First-principles data

ZnSiO3 (Amm2) by DFT (PBEsol) => atomic volume 13.0 Å^3/atom; vs expt.: ZnSiO3 (C2/c): volume = 11.05 Å³/atom (diffraction)
tetragonal MgSc₂Pd₃ intermetallic (P4/mmm, no. 123), under uniaxial strain of +3.6% in the [110] direction by r2SCAN meta-GGA => atomic volume 17.4 Å^3/atom
monoclinic TaNbAsSb (Pc, no. 7) by r2SCAN meta-GGA => atomic volume 19.4 Å^3/atom
Hf2NbN (Cmmm) by OFR2 => atomic volume 16.1 Å^3/atom
tetragonal Y₆Mg₂AlIn₃ intermetallic (I4mm, no. 107) by DFT (PBEsol) => atomic volume 25.3 Å^3/atom
rhombohedral CdHg₃SeTe₃ (R3m, no. 160) by optB88-vdW => atomic volume 35.7 Å^3/atom
GeSbTe3 (P21/m), at 2 GPa by rVV10 => atomic volume 30.4 Å^3/atom
tetragonal Ti₃Nb₃W₂Al₄ intermetallic (I4/mmm, no. 139) by DFT (PBEsol) => atomic volume 16.1 Å^3/atom
TaTiZnGa (I-4m2) by PET-MAD-S 1.6 (machine-learned potential) => atomic volume 15.5 Å^3/atom
tetragonal HfPtNiSi₂ (hafnium platinum nickel silicide) (I4̄m2, no. 119) by GAM => atomic volume 14.1 Å^3/atom
TaNiSi (F-43m), at 15 GPa by WC => atomic volume 13.9 Å^3/atom
tetragonal IrCu₈ intermetallic (I4/mmm, no. 139) by BEEF-vdW => atomic volume 12.6 Å^3/atom